DFT results

rMS-RPBEl run on As2CoLaNi [I-4m2, tetragonal], -1% [001] uniaxial strain (remark: doubtful: it relaxed to a cell whose proportions differ from the given one's by over 8%) finished: volume = 17 A^3/atom
PET-MAD-S 1.6 (machine-learned potential) run on BeSiN2 (beryllium silicon nitride) [I-42d, tetragonal] finished: volume = 9 A^3/atom [experiment: BeSiN2 (Pna21): volume 8.36 Å³/atom (diffraction)]
DFT-PBEsol run on CrIr2Zn [Cmmm, orthorhombic] finished: volume = 13 A^3/atom
DFT-HSE06 run on CNTi4 [Cmmm, orthorhombic] finished: volume = 12 A^3/atom